compound, symmetry, system, theory, result, lab value
orthorhombic Mg-Co-Ni compound MgCoNi, Imma, elements: metals, r2SCAN meta-GGA, formation energy E_f of the most favorable swap defect between two different elements 0.22 eV, -
monoclinic silver gold telluride AgAuTe₄, P2/c, -, r2SCAN meta-GGA, average volume per atom 29.5 Å³/atom, volume = 27.81 Å³/atom (diffraction)
(021) orthorhombic lanthanum germanide La₄Ge₇ surface, C222₁, -, r2SCAN meta-GGA, γ_surf 0.79 J/m2, -
monoclinic La₂Hf₂O₇ (lanthanum hafnate), P2₁, -, HSE06 hybrid DFT, calculated E_gap 5.96 eV, "La2Hf2O7 (Fd-3m): band gap = 5.6 eV (film, photoconductivity)"
monoclinic FeNbO₄ (iron(III) niobate), C2/m, -, HSE06 hybrid DFT, average volume per atom 12.7 Å³/atom, volume = 12.11 Å³/atom (diffraction)
hexagonal La-Cu-Ga compound LaCu₂Ga₃, P6/mmm, -, "RPA on RPBE's orbitals, for r2SCAN's lowest face", γ_RPA 1.19 J/m2, -
La3BiS6, P21/m, neutral Bi vacancy, r2SCAN meta-GGA, M_tot(with vacancy) − M_tot(pristine) 1 μB, -
rhombohedral CoZrF₆ (cobalt hexafluorozirconate), R3̄, -, r2SCAN+rVV10, formation energy per atom -3.36 eV/atom, -
yuanjiangite (SnAu), -, -, r2SCAN meta-GGA, mass density 11.37 g/cm³; energy above the convex hull of competing phases -33 meV per atom; D(EF) 0.32 per eV per atom, "density = 11.74 g/cm³ (δ, NiAs type)"
orthorhombic Ni-Pd compound Ni₄Pd, Immm, -, r2SCAN meta-GGA, elongation of the equilibrium crystal shape 1.014; Wulff shape flatness 1.02; Wulff area fraction of the main facet family 40 %; ⟨γ⟩_Wulff 1.94 J/m2; ΔEf (5 nm particle) 0.216 eV/atom; particle sphericity from the Wulff construction 0.93, -
monoclinic CdGeSbAs, Cc, -, r2SCAN+rVV10, formation energy per atom -0.05 eV/atom, -
Nb5Cu, Cmmm, (010) surface, r2SCAN meta-GGA, vacuum work function 4.36 eV, -
hexagonal scandium indium nitride Sc₂InN, P6₃/mmc, C at an interstitial site (Cᵢ), r2SCAN meta-GGA, binding energy of a single interstitial C atom -1.99 eV; volume change on inserting one C atom 13.8 Å3; change in total cell magnetisation on addition of one carbon atom 0.00 μB, -
(331) Heusler GaNbNi₂ surface, Fm3̄m, spin polarisation off, DFT (PBEsol), vacuum work function 4.69 eV, -
trigonal Bi₂Pb₂Po₂S₃, P3̄m1, "scheme: MBD-FI, parts: layers", HSE06+MBD-FI (on r2SCAN+rVV10's structures), HSE06 exfoliation energy per unit area with many-body dispersion (MBD-FI) 15.7 meV Å⁻², -
tetragonal Mg-Pd-Al compound MgPdAl₆, P4/mmm, -, r2SCAN meta-GGA, compression modulus 81 GPa, -